Calculated properties

Calculations on a neutral S vacancy (next to 6 Lu) in Lu3ScS4 [Pm-3m] (32-atom cell, from the pure elements) with DFT (PBE) (remark: doubtful) yield a formation energy of 3.61 eV.
In the lab, Fe3Ga (Fm-3m) shows an ordered moment of 2.5 μB (for Fe). With DFT (PBEsol), we obtain for D03 Fe3Ga a density of states within about 0.2 eV of the Fermi energy of 0.832 states/eV per atom, a mean magnitude of the group velocity on the Fermi surface of 2.601 10⁵ m/s, a degree of spin polarisation around EF of -38.85 % and a maximum spin magnetic moment on a single atom of 2.378 μ_B.
With DFT (PBEsol), we obtain for a (010)-oriented TiSi surface [Cmmm, No. 65] (t_film = 8.3 Å) an electron work function of 3.66 eV.
Experimentally, KNi2In9 (P6/mmm) has a volume of 23.64 Å³/atom (293 K, diffraction). Calculations on KNi2In9 [P6/mmm, No. 191] with DFT (PBEsol) yield a cell volume per atom of 23.4 A^3/atom.